Simulation summary

| Compound | Method | Volume [Å³/atom] | experimental value |
|---|---|---|---|
| tetragonal TiRh | r2SCAN0 | 14.5 | volume = 14.60 Å³/atom (diffraction) |